formula; symmetry; system; theory; remark; result; measured
rhombohedral graphite (C); -; uniaxial strain ∥ [0001]: +2%; LDA; -; "reflectance at 589 nm 27.87 %; index of refraction at 589 nm 2.577; Im(ñ) at 589 nm 1.224; index of refraction at 193 nm 0.924; Im(ñ) at 193 nm 0.450"; unstrained C (diamond, Fd-3m): refractive index 2.41 (average index)
In8AlGaP6As4; C2; -; PET-OMAD-S (machine-learned potential); -; θD^el 279.6 K; -
C7H4F2Se; P21/m; at 0.5 GPa; r2SCAN+D3(BJ); "doubtful: the cell isn't fully relaxed; without LO-TO splitting"; top zone-centre optical mode 3201 cm⁻¹; -
tetragonal NaCsBr2; P4/nmm; biaxially strained by +0.75% in the (001) plane; HSE06; -; out-of-plane strain normal to (001) -0.273 %; -
monoclinic ZnCdPb2Se4; Pm; -; HSE06; -; formation energy per atom -0.61 eV per atom; -
tetragonal MoSrO4; -; -; rVV10; -; formation energy per atom -2.78 eV per atom; formation enthalpy -369.8 kcal/mol, or -2.673 eV/atom (298 K)
monoclinic FeMnSi; Cm; -; SevenNet-l3i5 (machine-learned potential); -; formation energy per atom -0.42 eV per atom; -
KLiCrO4; I-4; +1% biaxial strain in the (001) plane; HSE06; -; "theoretical direct gap Eg,dir 4.686 eV; strain energy per atom 0.258 meV per atom; avg. in-plane stress (+ = tension) 0.318 GPa"; -
NiZn2Al; P63/mmc; -; WC; -; mean density of states in a window of roughly ±0.2 eV centred on EF 0.254 states/eV per atom; -
trigonal Hf3B2N; P-3m1; -; HSE06; -; formation energy per atom -0.96 eV per atom; -
orthorhombic Co5Cu; Cmmm; -; MVS; -; theoretical electronic band gap 0.00 eV; -
hexagonal Bi2Mn6P; P-62m; AFM, alternating (0001) planes; PBEsol; -; "mean density of states in a window of roughly ±0.2 eV centred on EF 1.060 states/eV per atom; degree of spin polarisation around EF -16.57 %; maximum site-projected spin moment 3.074 μB; energy relative to the FM-initialized state 120.1 meV per Mn atom"; -
tetragonal Rh8Ge; I4/mmm; biaxially strained by +3% in the (110) plane; r²SCAN; -; out-of-plane strain normal to (110) -3.998 %; -
A15 V3Sn; Pm-3n; -; r2SCAN+rVV10; -; volume 14.9 Å³/atom; volume 15.35 Å³/atom (diffraction)
Mn3Pd3Pt2Ni2; P4mm; -; LDA; doubtful; mean density of states in a window of roughly ±0.2 eV centred on EF 1.311 states/eV per atom; -
orthorhombic Si13C; Imm2; -; PET-OMAD-S (machine-learned potential); -; volume 18.3 Å³/atom; -